First-principles data

Formula	Symmetry	System	Method	Remark	Result	observed
trigonal N$_{3}$NbZr$_{2}$	P$\bar{3}$m1	under biaxial strain of +3.6% in the (11$\bar{2}$0) plane, other dimensions fixed	DFT (PBE)	-	average nearest-neighbor distance 2.300 Å; minimum first-shell coordination distance d$_{min}$ of Nb 2.283 Å; distance from niobium to the furthest atom in its first coordination sphere 2.321 Å	-
orthorhombic ordered TaSi$_{1.5}$Ge$_{0.5}$	Amm2	-	PET-OMAD-S (machine-learned potential)	without LO-TO splitting	highest-frequency Γ mode without LO–TO splitting 325 cm-1	-
trigonal Al$_{2}$GaP$_{3}$	P3m1	biaxially strained by -0.8% in the (0001) plane	PBEsol+D3	-	direction-averaged hole mass m$_{h}$ (harmonic mean) 0.293 m_e	-
Sr2HfSnO6	C2/m	+2% biaxial strain in the (001) plane	HSE06@PBE	-	computed minimum direct band gap 5.386 eV	-
cubic Cl$_{6}$CsPtRb	F$\bar{4}$3m	at p = 8 GPa	PET-MAD-S 1.6 (machine-learned potential)	-	V/N 22.6 A^3/atom	-
gallium(II) telluride	-	nanosheet	DFT-LDA	-	m$_{e}$* 0.26 m_e	-
monoclinic CaF$_{6}$LiMn	Cc	-	PBE+U	-	V/N 12.9 A^3/atom	-
Sn2BiPCl2	-	sheet	DFT (PBEsol)	-	direction-averaged hole mass m$_{h}$ (harmonic mean) 0.112 m_e	-
rhombohedral ordered Ga$_{1.5}$In$_{0.5}$O$_{3}$	R3	-	DFT (PBEsol)	-	V/N 10.4 A^3/atom	-
tetragonal AlLa$_{2}$O$_{6}$Sc	P4/mmm	-	DFT (PBE)	-	enthalpy of formation -3.31 eV/atom	-
cesium silver bismuth chloride double perovskite	Fm$\bar{3}$m	-	DFT (PBEsol)	without LO-TO splitting	highest-frequency Γ mode without LO–TO splitting 273 cm-1	highest zone-centre phonon = 282 cm⁻¹ (powder, Raman)
tetragonal cesium superoxide	-	-	SevenNet-l3i5 (machine-learned potential)	-	lowest zone-center optical phonon frequency (negative if imaginary) 102.9 cm-1	-
cubic ordered Sn$_{0.5}$Ge$_{0.5}$	F$\bar{4}$3m	at p = 4.5 GPa	DFT (PBEsol)	-	density of states at the Fermi energy 0.024 states/eV per atom	-
PtSe2	-	sheet	PET-MAD-S 1.6 (machine-learned potential)	-	average in-plane Young's modulus Y$_{2D}$ 64.12 N/m	-
hexagonal manganese(II) telluride	P6$_{3}$/mmc	at p = 4 GPa	SevenNet-l3i5 (machine-learned potential)	-	V/N 17.0 A^3/atom	MnTe (Fm-3m) at ambient pressure: volume = 26.73 Å³/atom (diffraction)
hexagonal NbTe$_{4}$W	P$\bar{6}$m2	uniaxially strained by +2.4% along [1$\bar{1}$00]	rev-vdW-DF2	-	unit-cell parameter a 3.661 Å; lattice constant c 13.81 Å; ρ 8.282 g/cm^3; average nearest-neighbor distance 2.770 Å; minimum first-shell coordination distance d$_{min}$ of Nb 2.793 Å; distance from niobium to the furthest atom in its first coordination sphere 2.809 Å	-
HfS$_{4}$V	-	nanosheet	DFT (PBEsol)	-	net magnetic moment μ 0.17 μB per atom	-
6H-silicon carbide	-	uniaxially strained by -1.5% along [0001]	Tersoff (force field)	-	V/N 10.2 A^3/atom	unstrained SiC (6-layer polytype, P63mc): volume = 10.36 Å³/atom (diffraction)
TiSi7C8	P3m1	-	DFT-LDA	-	enthalpy of formation -0.21 eV/atom	-
cubic Al$_{2}$Mo	Fm$\bar{3}$m	constrained to the Al$_{2}$Cu lattice	PET-OMat-S (machine-learned potential)	without LO-TO splitting	highest-frequency Γ mode without LO–TO splitting 349 cm-1	-
alpha-lithium nitride	-	biaxially strained by +0.5% in the (0001) plane	DFT (PBEsol)	doubtful	lowest zone-center optical phonon frequency (negative if imaginary) -88.13 cm-1; average high-frequency dielectric constant 5.979; static refractive index n(0) averaged over directions 2.445	unstrained Li3N (P6/mmm): refractive index = 2.12 (at 589 nm)
tetragonal CaF$_{6}$Rb$_{2}$Zn	P4/mmm	-	DFT (PBEsol)	-	bulk elastic modulus 61 GPa	-
rhombohedral ordered Mg$_{0.5}$Zn$_{0.5}$O	R$\bar{3}$m	uniaxial [0001] strain of +2.4%, laterally clamped	DFT (PBE)	-	average nearest-neighbor distance 2.151 Å; minimum first-shell coordination distance d$_{min}$ of Mg 2.138 Å; distance from magnesium to the furthest atom in its first coordination sphere 2.138 Å	-
zircon-type LuVO4	I41/amd	+1.5% uniaxial strain along [001]	r2SCAN meta-GGA	without LO-TO splitting	highest-frequency Γ mode without LO–TO splitting 918 cm-1	unstrained LuVO4 (I41/amd): highest zone-centre phonon = 899 cm⁻¹ (Raman)
orthorhombic cesium tin tribromide	Pnma	-	DFT (PBEsol)	doubtful	m$_{e}$* 0.65 m_e	-
ZrN	P63/mmc	-3% biaxial strain in the (0001) plane	DFT (PBE)	-	electronic density of states near the Fermi level (within about 0.2 eV) 0.305 states/eV per atom; E$_{strain}$ 40.02 meV atom⁻¹; mean in-plane stress σ$_{∥}$ (positive = tensile) -17.92 GPa	-
hexagonal MnS$_{4}$V	P$\bar{6}$m2	-	PBE+D3(BJ)	-	electronic density of states near the Fermi level (within about 0.2 eV) 0.647 states/eV per atom; electron spin polarization in an energy window around E$_{F}$ 22.62 %; maximum spin magnetic moment on a single atom 1.126 Bohr magnetons	-
tetragonal iron trigallide	P4$_{2}$/mnm	biaxially strained by -1% in the (001) plane	r2SCAN meta-GGA	-	E$_{strain}$ 2.216 meV atom⁻¹; mean in-plane stress σ$_{∥}$ (positive = tensile) -2.145 GPa	-
cubic silver tantalate	Pm$\bar{3}$m	biaxially strained by -1% in the (001) plane	DFT-LDA	without LO-TO splitting	highest-frequency Γ mode without LO–TO splitting 640 cm-1	-
ordered Zr$_{0.5}$Ti$_{0.5}$PCl	-	nanosheet, in-plane ε$_{xx}$ = ε$_{yy}$ = +2%	DFT (PBEsol)	doubtful	work function φ 5.54 eV	-
orthorhombic selenium	Pbam	-	DFT-LDA	doubtful	average Fermi velocity 11.31 10⁵ m/s	-
tetragonal AgCa$_{2}$Co	P4/mmm	biaxially strained by -2% in the (001) plane	revPBE	-	average Fermi velocity 2.437 10⁵ m/s; maximum spin magnetic moment on a single atom 1.224 Bohr magnetons	-